Simulation summary

| formula | space group | system | theory | Gibbs free energy relative to the stable Pourbaix phases at 0.5 V and pH 1 [eV per atom] | atomic fraction lost to dissolution or gas evolution at pH 1 and 0.5 V (excluding O and H) [%] | volume ratio of oxygen-containing solid products to the parent phase at pH 1 and 0.5 V |
|---|---|---|---|---|---|---|
| HgIr$_2$Tb$_2$ | C2/c | pH: 1 | a Pourbaix diagram (r2SCAN, with tabulated energies of ions and oxides) | 2.67 | 40 | 0.0 |